Computed values

## TaIr$_2$ (Pnma)
hybrid DFT (HSE06) results
theoretical energy band gap: 0.00 eV

## coesite (SiO$_2$)
hybrid DFT (HSE06) results
lattice parameter along the a axis: 7.192 Å
unit-cell edge length b: 12.43 Å
lattice parameter c: 7.178 Å
mass density: 2.871 g cm⁻³
average nearest-neighbor distance: 1.611 Å
angle β between the conventional lattice vectors a and c: 119.9 deg
experiment: a = 8.711, b = 4.864, c = 10.714 Å (moganite, monoclinic I2/a, 100 K, synchrotron X-ray powder diffraction, on the paper's own axes), density 2270 kg/m³ (α tridymite)

## Al$_3$Ga$_4$As$_7$ (R3)
DFT (LDA) results
remark: doubtful: the result may owe much to the strain of another method's geometry
m$_e$*: 0.06 m₀

## La2Y3ScSe9 (P3m1)
SevenNet-0+D3(BJ) (machine-learned potential) results
volume per atom: 26.1 Å3/atom

## P (R$\bar{3}$m), at p = 2 GPa
SCAN+rVV10 results
hole effective mass m$_h$* harmonically averaged over directions: 1.188 m₀
experiment: P (black, Cmce) at ambient pressure: hole mass 0.17 m_e (principal component 1)

## In$_4$NPSb$_2$ (R3m)
DFT (LDA) results
volume per atom: 26.6 Å3/atom

## BiCuCa (F$\bar{4}$3m)
BLYP results
remark: doubtful: it includes the strain energy of another functional's geometry
ΔE relative to P63/mmc: -20.26 meV atom⁻¹

## Co$_2$MnB$_4$ (Immm)
MACE-MPA-0 (machine-learned potential) results
enthalpy of formation: -0.37 eV/atom

## Ga$_2$Zn$_3$CdAg$_2$S$_8$ (P1), at p = 4 GPa
hybrid DFT (HSE06) results
theoretical energy band gap: 2.85 eV

## NiPt$_5$GeSi$_2$ (I$\bar{4}$m2)
DFT (r2SCAN) results
volume per atom: 15.4 Å3/atom

## ordered Ge$_{0.4}$Si$_{0.6}$ (Imma)
hybrid DFT (HSE06) results
theoretical energy band gap: 0.99 eV

## PtGe (P6$_3$/mmc)
TASK results
theoretical energy band gap: 0.00 eV
experiment: PtGe (phase not stated): band gap 0 eV (a metal, no gap)

## RuEuAs (P4/nmm)
HSE06+D3(BJ) results
net spin moment: 2.54 μ_B/atom

## Sr$_3$Al$_3$Ge$_2$TaO$_{14}$ (P321), at the lattice parameters of Sr$_3$Ga$_3$Ge$_2$TaO$_{14}$
DFT (PBEsol) results
remark: doubtful
hole effective mass m$_h$* harmonically averaged over directions: 2.881 m₀

## Mo$_2$W$_5$Nb (P4$_2$/mmc)
HISS results
theoretical energy band gap: 0.00 eV

## PdPt2NiGe2 (P3m1), at 1.5 GPa
LAK results
density of electronic states g(E) within roughly 0.2 eV on either side of the Fermi level: 0.354 states/eV per atom

## WAs (P4/nmm)
DFT (r2SCAN) results
theoretical energy band gap: 0.00 eV

## Re$_3$TaTi (Fmm2), at p = 20 GPa
DFT (r2SCAN) results
lattice parameter along the a axis: 3.061 Å
unit-cell edge length b: 4.424 Å
lattice parameter c: 21.49 Å
mass density: 17.97 g cm⁻³
average nearest-neighbor distance: 2.619 Å
minimum first-shell distance around Ta: 2.680 Å

## Ti$_3$SiGe (Cmcm)
DFT (PBEsol) results
density of electronic states g(E) within roughly 0.2 eV on either side of the Fermi level: 0.802 states/eV per atom
isotropic shear modulus μ (Hill approximation): 56.03 GPa
Hill-averaged Young's modulus: 147.3 GPa
Poisson's ratio (Voigt–Reuss–Hill average): 0.314
aggregate compressional wave velocity V$_P$: 6.425 km s⁻¹
transverse elastic wave velocity in the polycrystal: 3.344 km s⁻¹

## TiPt (P2$_1$3)
rVV10 results
theoretical energy band gap: 0.00 eV

## C3H12GaN (R3m)
rVV10 results
lattice parameter along the a axis: 9.068 Å
lattice parameter c: 6.569 Å
mass density: 1.404 g cm⁻³
average nearest-neighbor distance: 1.234 Å
experiment: a = 9.297, c = 6.665 Å (150 K, diffraction)

## Ti$_4$Nb$_3$Ge$_4$ (Immm)
N12 results
remark: doubtful: it includes the strain energy of another functional's geometry
enthalpy of formation: -0.55 eV/atom

## MoZn$_2$O$_4$ (C2/c), +2.4% axial strain along [010] at fixed cross-section
WC results
hole effective mass m$_h$* harmonically averaged over directions: 0.336 m₀

## Ba2HfOS3 (Immm)
SevenNet-0 (machine-learned potential) results
enthalpy of formation: -2.32 eV/atom